Simulation summary

Task: estimate the r²SCAN+D4 result for ordered Cd$_{0.5}$Zn$_{0.5}$O (P3m1) (remark: doubtful: the gap is so narrow that the bands may be crossed or inverted).
Answer: theoretical bandgap 0.04 eV

Task: estimate the HSE03 result for O$_3$Sc$_2$ (R$\bar{3}$c) (uniaxial strain ε = -3% along [1$\bar{1}$00]).
Answer: theoretical bandgap 5.74 eV
Experimentally, unstrained O3Sc2 (Ia-3) has a band gap of 5.7 eV.

Q: What does DFT (PBE) give for ordered Ge$_{0.25}$Si$_{0.75}$ (P3m1) (-3% isotropic strain within the (0001) plane)?
A: The wavenumber of the lowest-lying optical phonon at the Brillouin zone centre (negative if imaginary) is 85.33 cm-1.

Task: estimate the rev-vdW-DF2 result for Nb2WMoS8 (Pmm2) (+3% biaxial strain in the (010) plane).
Answer: D(E) averaged from about 0.4 eV below to about 0.4 eV above E$_F$ 0.412 states/eV per atom, ΔE vs. the undeformed cell 25.09 meV atom⁻¹ and direction-averaged in-plane stress σ$_{ip}$ (positive for tension) 7.066 GPa

Q: What does DFT (PBE) give for ordered Al$_{0.5}$In$_{0.5}$ (P4/mmm) (uniaxial strain ε = +3% along [001])?
A: The average Poisson strain is -1.289 %.

Task: estimate the DFT (PBE) result for SnO2 (C2/c).
Answer: volume 16.9 Å^3/atom
As measured, SnO2 (P42/mnm) has a volume of 11.97 Å³/atom (diffraction).

Task: estimate the MACE-MPA-0 (machine-learned potential) result for AlAuLu (F$\bar{4}$3m).
Answer: wavenumber of the lowest-lying optical phonon at the Brillouin zone centre (negative if imaginary) 112.5 cm-1

Task: estimate the AM05 result for Rb2PbCdF6 (P4/mmm).
Answer: theoretical lowest direct bandgap 3.562 eV